DFT results

## TaC, (110) slab, about 9 Å thick, with Hf for the outermost Ta
r2SCAN meta-GGA results
calculated band-gap energy: 0.0 eV

## SnPtS2Se2 in C2/m, nanosheet, 1 layer
rev-vdW-DF2 results
electron affinity χ: 4.8 eV

## In2AlP2As (11-20) in P3m1, 10.4 Å film
HSE06@PBE results
calculated band-gap energy: 1.7 eV

## tetragonal SiS2 (110), 9.5 Å film
PBE0@PBE results
calculated lowest direct bandgap: 4.283 eV

## Cu2AlGaO4 in P-3m1, Hg substituting for Cu, 1 in 8
PBE+D3 results
calculated widest DOS gap near the Fermi level E_F: 0.709 eV
calculated energy gap between occupied and unoccupied states: 0.000 eV
measured: undoped CuAl0.5Ga0.5O2 (alloy, R-3m): band gap = 2.84 eV (optical absorption)

## TiO2 (10-11) in P6_222, 7.8 Å film
LAK results
electron affinity χ: 4.4 eV
measured: TiO2 (phase not stated): electron affinity = 4.1 eV (from conduction band minimum versus vacuum)

## ordered Mg0.5Zn0.5Cl2 in C2/m
PBE+D3(BJ) results
mean interlayer spacing ⟨d⟩: 5.843 Å

## TaNb2WO8 in Cmm2, (010) surface, 3.5 Å film
DFT (PBEsol) results
remark: doubtful
average DOS within approximately ±0.2 eV of the Fermi level: 0.413 states/eV per atom

## Mg2HgZnO4 (010) in Amm2, 15.9 Å film
r²SCAN+rVV10 results
ionization potential: 5.8 eV

## PAsO4 in Pnma, sheet, 1 layer
r²SCAN+D3(BJ) results
electron affinity χ: 4.2 eV

## SnSi3 in R3m, (11-20) surface, 4.1 Å film, hydrogen-capped
HSE06@PBE results
calculated lowest direct bandgap: 2.696 eV

## Al2Se2ClBr in Pmm2, neutral Li interstitial defect, under -1.2% of biaxial strain in the (001) plane (on the ordered crystal's own axes), 24-atom cell
PBE+D3(BJ) results
maximum host-atom displacement: 0.085 Å

## Janus SnSSe in P3m1, nanosheet, 4 layers
PBE+D3(BJ) results
remark: doubtful
ionization potential: 6.3 eV

## HfTa2C3 in I4/mmm, (001) surface, 20.2 Å film
DFT (PBE) results
average DOS within approximately ±0.2 eV of the Fermi level: 0.312 states/eV per atom

## Fe3Pt2Pd3Ni4 in P2/m, Ni-site Cu (next to 4 Fe, 2 Ni, 3 Pd and 3 Pt), 12.5% Cu
DFT (PBEsol) results
average DOS within approximately ±0.4 eV of the Fermi level: 0.919 states/eV per atom
DOS spin polarization near E_F: -52.23 %
net spin magnetization integrated over the cell: 26.98 μB
maximum spin magnetic moment on a single atom: 3.106 μB

## MoSiC2 (11-20) in P6_3mc, 7.7 Å film
r2SCAN meta-GGA results
surface energy per unit area: 2.0 J/m²

## SrMn2O4 in C2/c, neutral Sr vacancy defect, 28-atom cell, from the pure elements
DFT (PBE) results
E_form: 7.0 eV

## Hf2S2SeTe in P3m1, Te-site I, 1 in 4
r2SCAN meta-GGA results
remark: doubtful: it includes the strain energy of another functional's geometry
substitution energy: 0.0 eV

## TaVO4 (100) in Cmmm, 13.1 Å film
DFT (PBEsol) results
vacuum work function: 4.4 eV

## Ir3Te4Se4 in P-1, Se-site Br (3-fold site), 1 in 12
DFT (PBEsol) results
substitution energy: 0.3 eV

## rock-salt SrO (110) in Fm-3m, 9.0 Å film
DFT (PBE) results
calculated band-gap energy: 1.7 eV
measured: bulk SrO (Fm-3m): band gap = 5.7 eV

## SnPb2GeSe2S2 in Pm
SevenNet-0 (machine-learned potential) results
Debye temperature from elastic constants: 150.4 K

## KLiTe in P4/nmm, Te-site I, under -1% of biaxial strain in the (001) plane, 1 in 8
DFT (PBE) results
substitution energy: 1.3 eV

## Ag6BiSbSe6 in R3
DFT (PBE) results
E_f: -0.1 eV atom⁻¹